Simulation summary

Task: estimate the Stillinger-Weber (force field) result for ordered Hg0.75Zn0.25Te (P-4m2) (remark: without LO-TO splitting).
Answer: highest optical phonon frequency at Γ 257 cm^-1

Task: estimate the Stillinger-Weber (force field) result for Hg4SSeTe2 (P3m1) (remark: without LO-TO splitting).
Answer: highest optical phonon frequency at Γ 323 cm^-1

Q: What does rev-vdW-DF2 give for MoSeTe (P-6m2) (+2% biaxial strain in the (0001) plane, other dimensions held) (remark: without LO-TO splitting)?
A: The highest optical phonon frequency at Γ is 321 cm^-1.

Q: What does GFN1-xTB (tight binding) give for zirconium trisulfide (P21/m) (remark: doubtful: it relaxed to a cell whose proportions differ from the given one's by over 8%; without LO-TO splitting)?
A: The highest optical phonon frequency at Γ is 478 cm^-1.
As measured, it has a highest zone-centre phonon of 527 cm⁻¹ (monoclinic ZrS3 type, Raman spectroscopy).